Bi3In2Ga3O12 (Ia-3d)
functional: r²SCAN
density: 7.90 g/cm³
energy above competing phases: 9 meV/atom
cohesive energy: 4.44 eV/atom

In8CAs7HS31 (P1), (111) surface
functional: r2SCAN+rVV10
surface energy: 0.38 J/m²

RbV18S4 (P4/mmm)
functional: r²SCAN
remark: the magnetic order is undecided
magnetic moment: 0.03 μB per atom

hR24-tungsten triboride
functional: r²SCAN
shear modulus: 254 GPa
Young's modulus: 595 GPa

GaTi8N4 (I4/m)
functional: r²SCAN
shear modulus: 74 GPa
Young's modulus: 196 GPa

Ti2Co3Ni3 (Pmmm), (112) surface
functional: r²SCAN
work function: 4.73 eV

LiBa2BiSe (P6_3/mmc)
functional: r²SCAN
magnetic moment: 0.00 μB per atom

CuAlSi2P4 (I-4)
functional: DD-r2SCANH with spin-orbit coupling
calculated band gap: 1.67 eV

Sc3AsS3 (Pm-3m), (100) surface
functional: r²SCAN
remark: may be polar
surface energy: 0.60 J/m²

LiBeSb (P6_3mc), (10-10) surface
functional: r2SCAN+rVV10
surface energy: 0.82 J/m²

Sm5NiBi2 (I4/mcm), (100) surface
functional: r²SCAN
work function: 3.54 eV

Zr6Au3C4 (R-3m)
functional: GGA-PBEsol
density: 9.73 g/cm³
energy above competing phases: 39 meV/atom
states at Fermi level: 0.43 per eV per atom

MgCdZn2Be4Te8 (P-4)
functional: a search for surface states (r2SCAN)
remark: may differ on a face or cut of like energy
calculated part of the gap that surface states fill: 0.11 eV
calculated reach of filled surface states into the gap: 0.00 eV
calculated reach of empty surface states into the gap: 0.11 eV

Ga2O3 (P-3m1)
functional: r2SCAN+rVV10
formation energy: -1.98 eV per atom
experimental value: Ga2O3 (C2/m): formation enthalpy -1089.8 kJ/mol (298 K)

trippkeite (copper(II) metaarsenite)
functional: r2SCAN+U+rVV10
largest atomic moment: 0.72 μB
magnetisation: 0.12 T
lead of parallel spins over the best other order: 1 meV per magnetic atom
experimental value: net moment 0.15 μB/atom (at 1.85 K, by SQUID magnetometry, on randomly oriented crystals)

FeCo2Pd3 (P4/mmm), (102) surface
functional: r²SCAN
surface energy: 1.92 J/m²

ThFeAl (P-62m)
functional: r²SCAN
largest atomic moment: 2.39 μB
magnetisation: 0.00 T
size of the spin polarisation at Fermi level: 0.00 %
lead of parallel spins over the best other order: -93 meV per magnetic atom

Zr2CO (P4/mmm)
functional: r²SCAN
density: 6.99 g/cm³
cohesive energy: 7.33 eV/atom
states at Fermi level: 0.358 per eV per atom

TaNb3N4 (P-6), (11-20) surface
functional: r²SCAN
surface energy: 2.84 J/m²

GdAl23TiGe5O48 (P1)
functional: HSE06
calculated band gap: 4.54 eV

Ta2PtC (P6_3/mmc), (10-11) surface
functional: r²SCAN
surface energy: 2.30 J/m²

FeSi2O5(OH) (P-1)
functional: r2SCAN+U+rVV10
remark: the magnetic order is undecided
magnetic moment: 0.50 μB per atom

CsSr3Mg7Al9N16 (P1)
functional: r²SCAN
calculated band gap: 3.04 eV

Cd2Sn2TeI6 (P-3m1), interstitial H atom (H_i)
functional: the study of a defect (r2SCAN+rVV10, against HSE06's band edges)
defect's formation energy in mid-gap, under the growth that favours it: 1.42 eV

Ca3Hg3Sb4 (I-43d)
functional: HSE06
calculated band gap: 0.62 eV

HgCdP4 (Pc)
functional: HSE06
calculated least direct gap: 1.01 eV
calculated band gap with spin-orbit coupling: 1.02 eV

SrCa2F6 (P-6)
functional: HSE06
calculated least direct gap: 9.24 eV

V5S8 (C2/m), (110) surface
functional: GGA-PBEsol
surface energy: 0.48 J/m²

Heusler Ni2MnSn (Fm-3m), (110) surface
functional: PET-MAD, on structures that it relaxed and DFT didn't
remark: on (110), next to Mn and Ni
energy of H2's fragments side by side by a learned potential, which relaxed the structures: -1.67 eV

CoZr4(AsO4)6 (R-3), gap: HSE06, wavelength: 589, thickness: 500
functional: r2SCAN+U with independent particles and HSE06's gap, at 589 nm
refractive index at 589 nm, if that lies below the direct gap: 1.75
birefringence at 589 nm, if that lies below the direct gap: 0.003

TaNb2N3 (P-6m2)
functional: r²SCAN
shear modulus: 238 GPa
Young's modulus: 579 GPa

calcite-type GaBO3 (R-3c)
functional: r²SCAN
bulk modulus: 215 GPa